Computed values

Compound  Space group  Case  Method  Remark  Result  experiment
Cd$_{3}$Zn$_{2}$SSe$_{4}$  Cm, no. 8  neutral Cd vacancy (next to 3 S and 1 Se), 30 atoms per supercell  HSE06  doubtful: the moment doesn't fit the electron count, so bands are partly filled on this k-mesh  calculated widest gap in the density of states around E$_{F}$ 1.494 eV; calculated energy gap between occupied and unoccupied states 0.000 eV; net μ$_{spin}$ per cell 1 μB; maximum local spin moment 0.479 μB  -
Na$_{2}$Ga$_{2}$SSe$_{3}$  C2, no. 5  -  SCAN+rVV10  -  calculated widest gap in the density of states around E$_{F}$ 2.460 eV; calculated energy gap between occupied and unoccupied states 2.460 eV  -
Ag$_{3}$PSe$_{4}$  Pmn2$_{1}$, no. 31  Bi atom occupying a P lattice site, 1 out of 4  M11  doubtful  calculated widest gap in the density of states around E$_{F}$ 4.385 eV  -
InAl3P4  P-4m2  -  DD-RSH-CAM  -  calculated widest gap in the density of states around E$_{F}$ 2.347 eV; calculated energy gap between occupied and unoccupied states 2.347 eV  -
LiFeC$_{2}$O$_{6}$  R$\bar{3}$, no. 148  N atom occupying an O lattice site, 1 out of 24  PBEsol  not the ground state  calculated widest gap in the density of states around E$_{F}$ 0.396 eV; calculated energy gap between occupied and unoccupied states 0.396 eV  -
SrSnO3  Imma  Mo substituting for Sn, 1 in 8  r2SCAN0  doubtful  calculated widest gap in the density of states around E$_{F}$ 3.100 eV  undoped SrSnO3 (Pnma): band gap = 4.1 eV
WMoSSe3  -  sheet  HSE06+SOC  -  calculated widest gap in the density of states around E$_{F}$ 1.867 eV; calculated energy gap between occupied and unoccupied states 1.867 eV  -
BiSF  Pnma, no. 62  neutral H interstitial, 24 atoms per supercell  HSE06+D3(BJ)  -  calculated widest gap in the density of states around E$_{F}$ 2.477 eV; calculated energy gap between occupied and unoccupied states 0.000 eV  -
Sn$_{2}$Ge$_{2}$STe$_{3}$  R3m, no. 160  neutral Ge vacancy (next to 3 S and 3 Te), 32 atoms per supercell  HSE06  -  calculated widest gap in the density of states around E$_{F}$ 0.640 eV; calculated energy gap between occupied and unoccupied states 0.000 eV  -
tetragonal perovskite KNbO$_{3}$  -  C atom occupying an O lattice site (next to 1 Nb), 1 out of 18  HSE06  doubtful: the cells may differ in a second way, such as a distortion that only some of them made, so their differences needn't come from the stated change  calculated widest gap in the density of states around E$_{F}$ 2.550 eV; calculated energy gap between occupied and unoccupied states 2.550 eV  -
K3Cu3As2  R-3m  neutral Cu-on-As antisite, 32-atom cell  SCAN0  -  calculated widest gap in the density of states around E$_{F}$ 1.850 eV; calculated energy gap between occupied and unoccupied states 1.850 eV  -
InAl7N8  Cm  neutral Al vacancy (site 1 of 5), 32-atom cell  revPBE0  doubtful: the moment doesn't fit the electron count, so bands are partly filled on this k-mesh  calculated widest gap in the density of states around E$_{F}$ 1.618 eV; calculated energy gap between occupied and unoccupied states 0.000 eV; net μ$_{spin}$ per cell 1.5 μB; maximum local spin moment 0.543 μB  -